DFT results

DFT-PBEsol run on Ti2NbO2N3 (space group Cmcm) (remark: without LO-TO splitting) finished: highest phonon wavenumber at q = 0 (without LO–TO splitting) = 732 cm-1
DFT-r2SCAN run on PbTaS2 (space group P63/mmc) finished: total magnetic moment per atom = 0.0 Bohr magnetons per atom
DFT-r2SCAN run on rhombohedral CrAgSe2 (space group R3m, #160) finished: calculated Eg^dir = 1.32 eV; vs experiment: CrAgSe2 (R3m): smallest direct gap = 0.84 eV (film, 100 nm, optical absorption edge)
DFT-PBEsol run on trigonal AlTbGeTe (space group P3m1, #156) finished: density = 6.19 g/cc, electronic DOS g(EF) = 0.03 per eV per atom
DFT-HSE06 run on orthorhombic CaTlI3 (space group Cmcm, #63) finished: calculated Eg^dir = 4.25 eV
r²SCAN+rVV10, from the optical spectrum run on tetragonal Rh2RbP2 (space group I4/mmm, #139), wavelength: 633, thickness: 10 finished: conduction-electron plasma energy = 3.48 eV
DFT-HSE06 run on monoclinic Ac3O4Br (space group Cm, #8) finished: calculated band gap = 4.2 eV
G₀W₀@r²SCAN run on Ra2SrHf3O9 (space group Fmmm), start: r²SCAN finished: G0W0-corrected r2SCAN minimum direct band gap = 5.83 eV, minimum direct gap minus fundamental gap from G0W0 on top of r2SCAN = 0.00 eV
DFT-r2SCAN run on cubic Ru3ErC (space group Pm-3m, #221) (remark: 4f levels left out) finished: calculated band gap = 0.0 eV
r²SCAN+rVV10 run on tetragonal PdHfRb2As2 (space group P-4m2, #115) finished: density = 6.33 g/cc, cohesive energy of the solid = 3.93 eV/atom
DFT-HSE06 run on tetragonal PbBaF4 (space group P4/mmm, #123) (remark: without LO-TO splitting) finished: highest phonon wavenumber at q = 0 (without LO–TO splitting) = 324 cm-1
Boltzmann equation in PET-MAD, on a structure that the potential relaxed and DFT didn't run on orthorhombic Bi2Ca3BaTe (space group P212121, #19), temperature: 300 finished: average κL at 300 K (MLIP, BTE) = 0.65 W/mK, largest principal value of the lattice thermal conductivity tensor at 300 K (machine learning interatomic potential, phonon BTE) = 0.73 W/mK, min. principal κL (300 K, BTE, MLIP) = 0.59 W/mK, ratio of largest to smallest principal lattice thermal conductivity at 300 K from the phonon Boltzmann equation with a machine-learnt potential = 1.24, isotopically pure mean κL at 300 K (MLIP, BTE) = 0.65 W/mK, avg. phonon linewidth/frequency (300 K, BTE, ML potential) = 3.1 %